PBEsol predicts that L10 FeNi (space group P4/mmm) (at p = 15 GPa) has a V/N of 10.1 Å³ per atom. Experimentally, FeNi (P4/mmm) at ambient pressure has a volume of 11.49 Å³/atom (diffraction). MACE-MPA-0 (machine-learned potential) gives ordered CdS0.5Se0.25Te0.25 (space group P3m1) (applied [0001]–[1-100] shear of +3.6%) a strain energy per atom of 1.432 meV atom⁻¹ and a τ of 0.426 GPa. HSE06@PBE gives otavite (CdCO3) (space group R-3c) (+1.5% biaxial strain in the (0001) plane) a calculated lowest direct bandgap of 5.407 eV. r²SCAN gives NbNaO3 (space group Pm-3m) a calculated bandgap energy of 2.03 eV. In the lab, it shows a band gap of 3.29 eV (cubic perovskite). r²SCAN gives a sheet of SnPtS3Se (remark: doubtful: it includes the strain energy of another functional's geometry) a formation energy of -0.48 eV per atom. rVV10 predicts that AlAg (space group R-3m) (remark: doubtful) has a mean Fermi speed of 8.552 10⁵ m/s. PBEsol predicts that B27 TiSi has a maximum first-shell bond length around titanium of 2.742 Å. PBE predicts that SnLi2Sc2 (space group P4/mbm) has a crystallographic density D_x of 3.658 g/cm³, a mean nearest-neighbour (NN) spacing of 2.639 Å, a lattice parameter a of 6.722 Å, a c-axis lattice parameter of 4.471 Å and an average nearest-neighbor distance at the 9-coordinate Li site of 2.864 Å.